First-principles data

Compound	Symmetry	Case	Method	Average volume per atom [Å3/atom]	experiment
MnP-type NiSi	Pnma	at 20 GPa	PET-OMAD-S (machine-learned potential)	10.7	NiSi (Pnma) at ambient pressure: volume 12.10 Å³/atom (diffraction)
rock-salt PbSe	Fm-3m	-	LDA	27.0	volume 28.67 Å³/atom (298 K, diffraction)
Sr2RuSnO6	C2/m	-1% uniaxial strain along [100]	SevenNet-l3i5 (machine-learned potential)	13.2	-
Zr5FeAs3	No. 193	-	PBE	18.4	-